DFT results

PBE0 predicts that Al5GaAs6 (space group Pmm2, orthorhombic) has a computed direct band gap of 2.749 eV.
r2SCAN+rVV10 gives Pt2GeSi (space group Pmn21, orthorhombic) a density of states within about 0.2 eV of the Fermi energy of 0.233 states/eV per atom.
PBEsol predicts that Sn6Cu2Pd3Co (space group P-3m1, trigonal) (-2% uniaxial strain along [0001]) has an average strain perpendicular to the loading direction of 0.680 %.
r2SCAN+rVV10 predicts that WSe3 (space group P4/ncc, tetragonal) (-1.5% biaxial strain in the (001) plane, other dimensions held) has a hole effective mass (harmonic mean over directions) of 1.561 mₑ.
Tersoff (force field) predicts that SiGe (space group P-3m1, trigonal) (+2.4% biaxial strain in the (11-20) plane) has an atomic volume of 22.0 Å³ per atom.
TASK gives MgSiAs2O8 (space group Amm2, orthorhombic) (-1% uniaxial strain along [010]) a computed direct band gap of 4.121 eV.
GW (G0W0@PBE) gives Mg3S2Se (space group P-3m1, trigonal) (+1% biaxial strain in the (11-20) plane) a computed bandgap energy of 3.12 eV.
MS2 gives GaBN2 (space group R3m, rhombohedral) (at 5 GPa) an average electron effective mass of 0.44 mₑ.
When GaP (F-43m) is measured, the volume is 20.24 Å³/atom (diffraction). MACE-MPA-0 (machine-learned potential) gives zinc-blende GaP (space group F-43m) an atomic volume of 20.9 Å³ per atom.
PBEsol gives VMnPSb (space group P3m1, trigonal) (at 2 GPa) a computed bandgap energy of 0.00 eV.
PET-OMat-S+D3(BJ) (machine-learned potential) gives GaInS2 (space group P-6m2, hexagonal) an atomic volume of 23.7 Å³ per atom.
In the lab, unstrained SiC (4H, P63mc) shows a static permittivity of 9.7 (300 K). PBEsol predicts that 4H-SiC (space group P63mc) (-2.4% biaxial strain in the (0001) plane) has a static dielectric constant of 10.4.
PBE predicts that Os4Cu3CaO12 (space group Im-3, cubic) has an atomic volume of 10.7 Å³ per atom.
PET-OMat-S (machine-learned potential) gives CoIrRhTa (space group Pmmm, orthorhombic) an atomic volume of 14.0 Å³ per atom.
LDA predicts that WMo3S8 (space group Pmm2) has a computed bandgap energy of 0.85 eV.
PBE gives CoPtOSe (space group R3m, rhombohedral) (remark: doubtful) a density of states within about 0.2 eV of the Fermi energy of 0.436 states/eV per atom.
PBE predicts that ZnMg3O4 (space group Pm-3m, cubic) has a ΔH_f of -2.44 eV atom⁻¹.
r²SCAN gives Tc2ThSi2 (space group I4/mmm, tetragonal) (-1.6% biaxial strain in the (001) plane) (remark: doubtful: the k-mesh, or the interpolation on it, may be too coarse; without LO-TO splitting) an ω_max(Γ) of 385 1/cm.
PBEsol predicts that VTaN2 (space group P-6, hexagonal) (+0.75% uniaxial strain along [1-100]) has an energy relative to the unstrained structure of 0.633 meV per atom and a stress along the uniaxial loading direction (positive for tension) of 2.947 GPa.
PET-MAD-S 1.6 (machine-learned potential) predicts that PdIn (space group Pm-3m) (-1% uniaxial strain along [001]) (remark: without LO-TO splitting) has an ω_max(Γ) of 134 1/cm.
rSCAN predicts that Al3Ga2As5 (space group R3m, rhombohedral) (on the lattice of In2Al3As5) has a computed direct band gap of 1.065 eV.
HSE06+D3(BJ) predicts that VCsBr3 (space group P63/mmc, hexagonal) (+4.5% biaxial strain in the (10-10) plane, other dimensions held) (remark: not the ground state) has a net spin moment of 0.60 μB per atom.
r²SCAN predicts that Li2AsPS6 (space group Cm) (+2% biaxial strain in the (100) plane) (remark: doubtful) has a hole effective mass (harmonic mean over directions) of 1.142 mₑ.
PBEsol gives Ru3CoHf2Si4 (space group C222, orthorhombic) a ΔH_f of -0.74 eV atom⁻¹.